DFT results

## CdC5N4H5Cl3 [#14]
r2SCAN+rVV10 results
enthalpy of formation: -0.3 eV per atom

## Ag2 Be1 Ge1 Se4 [#82]
the study of doping limits (r2SCAN, against HSE06's band edges) results
n-type pinning energy below the CBM: 0.55 eV
VBM-referenced Fermi energy at the hole-doping limit: 0.09 eV

## Ge4TeSe3 [R3m]
HSE results
calculated bandgap: 0.4 eV

## Ge1 Si1 Te3 [#162]
HSE results
V/N: 30 Å³ per atom

## magnesium zirconium nitride (MgZrN2) [#141]
derived from a search for surface states (r2SCAN) results
remark: may differ on a face or cut of like energy
fraction of the bulk semilocal band gap retained at the surface: 67 %

## scandium zirconium germanide (Sc2Zr3Ge4) [#14], (001) surface
GGA-PBEsol results
surface energy σ: 1.7 J/m2

## strontium scandium iridium oxide (Sr2ScIrO6) [#12]
r²SCAN results
volumetric mass density: 6.64 g/cm³
energy relative to competing phases: -54 meV per atom
energy of cohesion: 5.82 eV per atom
DOS at the Fermi level: 0.29 per eV per atom

## bismuth indium sulfide (BiIn3S6) [#11], (100) surface
r2SCAN+rVV10 results
IP: 6.4 eV

## As4 Ge1 Rh10 [#166]
r²SCAN results
compression modulus: 208 GPa

## barium palladium silicide (BaPdSi) [#198], (110) surface
r²SCAN results
remark: on (110), with the saddle 0.65 eV below the gas
H2S dissociation barrier starting from the gas-phase molecule at the r2SCAN level: 0.00 eV

## tetragonal zircon BiVO4 [I41/amd]
HSE06 with spin-orbit coupling results
calculated bandgap: 3.5 eV

## bismuth magnesium oxide (BiMg2O4) [#227], (210) surface
r²SCAN results
surface energy σ: 1.1 J/m2

## Nb3 S2 Se4 [#12]
r2SCAN+rVV10 results
volumetric mass density: 5.69 g/cm³
energy relative to competing phases: 49 meV per atom
energy of cohesion: 5.18 eV per atom
DOS at the Fermi level: 0.40 per eV per atom

## Ni5 O16 P4 [#2], (010) surface
r²SCAN results
workfunction: 7.5 eV

## vanadium nitride (V54N) [#123], spin polarization neglected
r²SCAN results
enthalpy of formation: -0.1 eV per atom

## manganese nickel germanide (Mn5Ni8Ge3) [#221]
r²SCAN results
volumetric mass density: 8.22 g/cm³
energy relative to competing phases: 46 meV per atom
energy of cohesion: 4.33 eV per atom
DOS at the Fermi level: 0.68 per eV per atom

## barium indium oxide (BaIn2O4) [#62]
r²SCAN results
V/N: 14 Å³ per atom
expt.: BaIn2O4 (P21/c): volume = 14.68 Å³/atom (diffraction)

## Np2NiIr3 [R-3m]
r²SCAN results
average vacancy-set energy: 1.86 eV

## Ti3Cu4Al2 intermetallic [#164], (01-12) surface
r²SCAN results
surface energy σ: 2.0 J/m2

## NbV intermetallic [#221]
r²SCAN results
enthalpy of formation: 0.0 eV per atom

## Ca3 Ge1 N3 [#148]
r²SCAN results
compression modulus: 82 GPa

## Ti8N5 [P-4m2], (001) surface
the study of adsorption in BEEF-vdW (on RPBE's structures) results
BEEF-vdW error estimate for E_ads(H): 0.09 eV

## hafnium zirconium titanium arsenide (HfZrTi2As2) [#107], (114) surface
r²SCAN results
surface energy σ: 1.9 J/m2

## TaW intermetallic [#227], Ni at an interstitial site
r²SCAN results
remark: sensitive to the k-mesh
E_bind (single Ni interstitial): -5.03 eV

## Magnéli phase V5O9 [#2], element: V
PBEsol+U+V results
average Hubbard interaction ⟨U⟩ by the linear-response (LR) method: 6.58 eV
metal–ligand Hubbard ⟨V⟩ (LR): 1.30 eV
d-state share of the valence band edge calculated with PBEsol+U+V: 55 %

## monoclinic Li2CO3
a fit to the RPA's screening (on r2SCAN's bands) results
range-separation parameter μ: 1.42 Å⁻¹

## LaIr2Al9 intermetallic [#141], (110) surface
r²SCAN results
surface energy σ: 1.2 J/m2

## Ca1 Cr1 O7 P2 [#2]
r2SCAN+U results
net magnetization: 0.0 Bohr magnetons per atom

## tantalum niobium carbide (TaNb5C6) [#12], neutral missing C atom
r²SCAN results
net magnetic moment of the vacancy supercell relative to the pristine supercell: 0.00 μ_B

## As1 Cd2 Sb3 Sn2 [#5], Ge at an interstitial site
the study of a defect (r2SCAN+rVV10, against HSE06's band edges) results
defect formation enthalpy at mid-gap EF under the growth conditions most favourable to the defect: 1.62 eV
formation energy of the interstitial with the Fermi level at midgap, referenced to the pure element: 1.62 eV

## YPb2 intermetallic [#191]
r²SCAN results
volumetric mass density: 9.39 g/cm³
energy relative to competing phases: 239 meV per atom
energy of cohesion: 3.52 eV per atom
DOS at the Fermi level: 0.59 per eV per atom

## yttrium zirconium nitride (Y2Zr2N3) [#12]
r²SCAN results
V/N: 16 Å³ per atom